DFT results

crystal  space group  system  theory  computed band gap [eV]  observed
Ba2Zn2SiGa  P-6m2  -  HSE06  0.00  -
AcHgO6I  P312  +3% biaxial strain in the (10-10) plane, other dimensions held  HSE06  2.84  -
Ag2VPO6  C2/m  -2% biaxial strain in the (010) plane  DD-r²SCANH  3.61  -
Y2RhSi2  P4/mbm  -  HSE06  0.00  -
D022 VNi3  -  +0.75% biaxial strain in the (001) plane  HSE06  0.00  -
SiH3I  Pmn21  -  HSE12s  4.81  -
Ba-Ca-Zn-Ag compound BaCa3ZnAg  Imm2  -  PBEsol  0.00  -
InGa3AlN5 (indium gallium aluminum nitride)  R3m  -0.8% biaxial strain in the (0001) plane  HISS  2.85  -
TaNbCo6  Fm-3m  +1% biaxial strain in the (110) plane  HSE06  0.00  -
zircon-type yttrium vanadate  -  -  mBEEF  3.36  band gap 3.8 eV (zircon, single crystal, optical absorption and reflectance)
Zr3ScSb2 (zirconium scandium antimonide)  P-4m2  -  PBEsol  0.00  -
burnt lime  -  -  HSE06  5.32  band gap 6.9 eV (direct, from optical data)